* SrTiF6 (space group R-3m, no. 166), (0001) in-plane biaxial strain of -2.25%: MACE-MPA-0 (machine-learned potential) cell volume per atom 13 Å³ per atom
* KRbBr2F2 (space group I4mm): SevenNet-0 (machine-learned potential) cell volume per atom 27 Å³ per atom
* ordered In0.75Al0.25Sb0.5As0.5 (space group C2, no. 5), at a pressure of 2 GPa: SevenNet-l3i5 (machine-learned potential) cell volume per atom 30 Å³ per atom
* Ba (space group Im-3m, no. 229), (001) in-plane biaxial strain of -3%: r2SCAN+D3(BJ)-ATM cell volume per atom 61 Å³ per atom [observed: unstrained Ba (Im-3m): volume = 63.44 Å³/atom (300 K, diffraction)]